First-principles data

Task: estimate the r²SCANh result for chalcopyrite silver aluminum ditelluride.
Answer: calculated minimum direct energy gap 2.25 eV, calculated band gap including spin-orbit coupling 2.07 eV, calculated density 5.29 g cm⁻³ and energy relative to competing phases -55 meV atom⁻¹
As measured, it has a band gap of 2.27 eV and a band gap of 2.35 eV.

Task: estimate the r²SCAN result for Ag4(SO4)Se (P213).
Answer: calculated minimum direct energy gap 0.47 eV

Q: What does HSE06 give for Y2MoO3(SeO3)3 (P-1)?
A: The calculated minimum direct energy gap is 4.24 eV.

Task: estimate the HSE06 result for Sr4BiI5 (C2/m).
Answer: calculated minimum direct energy gap 2.01 eV

Q: What does HSE06 give for SmAgO2 (R-3m) (remark: 4f levels left out)?
A: The calculated minimum direct energy gap is 4.25 eV.

Q: What does HSEsol give for Mg2NbN3 (C2/m)?
A: The calculated minimum direct energy gap is 2.20 eV, the calculated density is 5.00 g cm⁻³ and the energy relative to competing phases is -122 meV atom⁻¹.

Q: What does HSE06 give for InGeSe3 (P-31m)?
A: The calculated minimum direct energy gap is 1.84 eV and the calculated band gap including spin-orbit coupling is 1.38 eV.

Q: What does HSE06 give for CuCdGaS3 (C2221)?
A: The calculated minimum direct energy gap is 1.89 eV, the calculated band gap including spin-orbit coupling is 1.88 eV, the calculated density is 4.51 g cm⁻³ and the energy relative to competing phases is 21 meV atom⁻¹.